Simulation summary

At the AM05 level, ordered Sc0.5Ga0.5YN2 (#166) shows a me* of 0.30 m_e.
Experimentally, BN (hexagonal layered, P63/mmc) has a smallest direct gap of 6.36 eV (film, 300 K, photocurrent excitation spectroscopy). At the PBEsol+D3(BJ) level, BN (#216) (+3% uniaxial strain along [110]) shows a theoretical minimum direct band gap of 8.216 eV.
In experiments on Y (P63/mmc), the volume is 33.01 Å³/atom (diffraction). According to r²SCAN, hcp Y has an atomic volume of 33.5 Å³/atom.
According to PBEsol, YPt3 intermetallic (#221) (on the lattice of ScPt3) has an electrical resistivity at 300 K of 9.7 uOhm cm.
At the PBEsol level, cristobalite-type BAsO4 (at 3 GPa) shows an elastic stiffness constant C33 of 118.7 GPa, an elastic stiffness constant C44 of 54.92 GPa, a polycrystalline Poisson's ratio ν (Hill average) of 0.227, a polycrystalline P-wave velocity of 5.592 km/s, a transverse elastic wave velocity in the polycrystal of 3.324 km/s and a Debye temperature ΘD from the average sound velocity of 492.7 K.
According to PBEsol, B2 AlRh (at 3 GPa) has a DOS within ~0.2 eV of EF of 0.268 states/eV per atom, an average Fermi velocity of 5.168 10⁵ m/s, a G_VRH of 105.7 GPa, a polycrystalline Young's modulus (Hill) of 274.4 GPa, an elastic stiffness constant C11 of 334.5 GPa and an elastic stiffness constant C12 of 173.1 GPa.
According to LDA, AlAs (aluminum arsenide) (-1% uniaxial strain along [001]) has a hole effective mass (harmonic mean over directions) of 0.221 m_e.
At the PBEsol level, VGeSi (I4mm) shows a Debye temperature ΘD from the average sound velocity of 623.2 K.